Pr4(SeO3)2(SeO4)F6 (C2/c): calculated and measured properties

Volume: lab: 14.25 Å³/atom (diffraction) | calculated: r2SCAN 14.37 Å³/atom